## CeIr5 (space group P6/mmm), at a pressure of 5 GPa
MACE-MPA-0 (machine-learned potential) results
cell volume per atom: 17.4 Å^3/atom
experiment: CeIr5 (P6/mmm) at ambient pressure: volume 17.43 Å³/atom (diffraction)

## MoS2, 2D slab, in-plane uniaxial ε = +0.5%, ⊥ shortest lattice translation
DFT (PBE) results
softest optical mode frequency at q = 0 (negative if unstable): 275.5 1/cm

## Pb2Zn2Se2TeS (space group P3m1)
optB88-vdW results
hole effective mass (harmonic mean over directions): 0.549 m_0

## Sr2Zr2P3Cl3 (space group Amm2), at a pressure of 0.5 GPa
PET-OMAD-S (machine-learned potential) results
cell volume per atom: 23.3 Å^3/atom

## Al5P2As3 (space group R3m)
optB88-vdW results
remark: doubtful: it includes the strain energy of another functional's geometry
heat of formation: -0.64 eV atom⁻¹

## PbSnTe2 (space group R-3m)
DFT (PBE) results
remark: doubtful
effective mass of electrons: 0.12 m_0

## GaBNP (space group P-6m2), -1.2% biaxial strain in the (0001) plane
PBE+D3(BJ) results
cell volume per atom: 14.5 Å^3/atom

## In4SbP3 (space group P-43m), (001) biaxial strain, ε = +1.5%
DFT (PBEsol) results
calculated energy gap: 0.00 eV

## Ba2ZrTiO6 (space group Pmm2)
MACE-MPA-0 (machine-learned potential) results
cell volume per atom: 14.5 Å^3/atom

## YbMg2Sb2 (space group P-3m1)
DFT (PBEsol) results
C33: 72.68 GPa
C44: 33.06 GPa
VRH Poisson's ratio: 0.228
longitudinal wave speed c_L in a polycrystal: 3.863 km s⁻¹
isotropic aggregate V_S: 2.292 km s⁻¹
elastic-constant Debye temperature T_D: 250.5 K

## CoNi4B2Si (space group I4/mcm)
DFT (PBE) results
lattice parameter along the a axis: 5.488 Å
c-axis lattice parameter: 10.05 Å

## Hf3NbS8 (space group I-42m)
DFT (PBEsol) results
heat of formation: -1.20 eV atom⁻¹

## PtCu5 (space group P-3m1)
DFT (PBE) results
calculated energy gap: 0.00 eV

## GdOBr (space group P4/nmm), (001) biaxial strain, ε = -2%
SevenNet-l3i5+D3(BJ) (machine-learned potential) results
remark: without LO-TO splitting
ω_max(Γ): 514 1/cm

## WO3 (space group Cmcm), under uniaxial strain of +2.4% in the [001] direction
DFT (r2SCAN) results
cell volume per atom: 14.2 Å^3/atom
experiment: unstrained WO3 (P21/c): volume 13.22 Å³/atom (diffraction)

## Hf4SSe7, 2D slab
DFT (r2SCAN) results
conduction band minimum below the vacuum level: 4.97 eV